{"formula": "ScGaAl2N4", "sg": "No. 6", "case": "neutral nitrogen vacancy (next to 1 Al, 1 Ga and 2 Sc), calculated in a cell of 32 atoms", "xc": "SCAN", "net magnetic moment of the simulation cell (spin only) [μ_B]": 1, "largest single-site spin moment (m_max) [μ_B]": 0.156}
{"formula": "TaW2N3", "sg": "P-6m2", "case": "neutral N interstitial, 24-atom cell, from the pure elements", "xc": "PET-MAD-S 1.6 (machine-learned potential)", "defect formation enthalpy ΔHf [eV]": 2.9}
{"formula": "CdHgSeTe", "sg": "No. 160", "case": "chlorine-on-selenium substitution, 1 in every 7 substituted", "xc": "DFT (PBE)", "energy of substitution [eV]": 0.0}
{"formula": "TaSiC2", "sg": "No. 156", "case": "nitrogen-on-carbon substitution (next to 1 Si and 3 Ta), 1 in every 16 substituted", "xc": "DFT (PBEsol)", "lattice parameter a [Å]": 3.202, "c-axis length [Å]": 10.89, "average bond length at the dopant site (4 nearest neighbors) [Å]": 2.006, "change in cell volume per atom [%]": -0.645}
{"formula": "zinc-blende GaAs", "sg": "F-43m", "case": "(110) surface, 16.0 Å film", "xc": "HSE06@PBE", "calculated minimum direct band gap [eV]": 1.554, "measured": "bulk GaAs (zincblende, F-43m): band gap 1.43 eV"}
{"formula": "Ni6AuCu2Sn3", "sg": "P-3m1", "case": "(10-10) surface, 7.3 Å film", "xc": "r2SCAN+rVV10", "WF [eV]": 4.8}
{"formula": "rutile SnO2(100) surface", "case": "film thickness 9.5 Å", "xc": "DFT (PBEsol)", "surface formation energy [J m-2]": 1.3}
{"formula": "CoNi2Si6", "sg": "P-3m1", "case": "Pt substituting for Ni, 1 in 8", "xc": "DFT (PBEsol)", "lattice parameter a [Å]": 3.791, "c-axis length [Å]": 9.396, "average bond length at the dopant site (8 nearest neighbors) [Å]": 2.449, "change in cell volume per atom [%]": 2.129}
{"formula": "GeSi2C2Sn(100) surface", "sg": "No. 44", "case": "film thickness 4.7 Å", "xc": "DFT (PBEsol)", "surface formation energy [J m-2]": 1.8}
{"formula": "MgZnO2", "sg": "No. 8", "xc": "optB88-vdW", "ΔHf [eV/atom]": -2.5}
{"formula": "PtNiCu2(110) surface", "sg": "No. 25", "case": "film thickness 8.5 Å", "xc": "DFT (PBE)", "calculated band gap Eg [eV]": 0.0}
{"formula": "2H-SnS2", "sg": "No. 164", "case": "2D form, 1 layer thick", "xc": "r2SCAN+rVV10", "electron affinity [eV]": 5.2, "measured": "SnS2 (P-3m1): electron affinity 4.24 eV"}
{"formula": "wurtzite AlAs", "sg": "No. 186", "case": "tin-on-aluminum substitution, 1 in every 24 substituted", "xc": "DFT (PBEsol)", "calculated maximum gap around the Fermi energy [eV]": 1.160, "calculated energy of the lowest unoccupied state relative to the highest occupied state [eV]": 0.000, "measured": "undoped AlAs (F-43m): band gap 2.16 eV"}
{"formula": "PbZr3O8", "sg": "No. 65", "xc": "SevenNet-0+D3(BJ) (machine-learned potential)", "ΔHf [eV/atom]": -2.7}
{"formula": "Fe3NiB2", "sg": "Fmm2", "xc": "DFT (PBEsol)", "magnetic moment [μB per atom]": 1.0}
{"formula": "PbSnBr4", "sg": "C2/m", "xc": "rev-vdW-DF2", "ΔHf [eV/atom]": -1.1}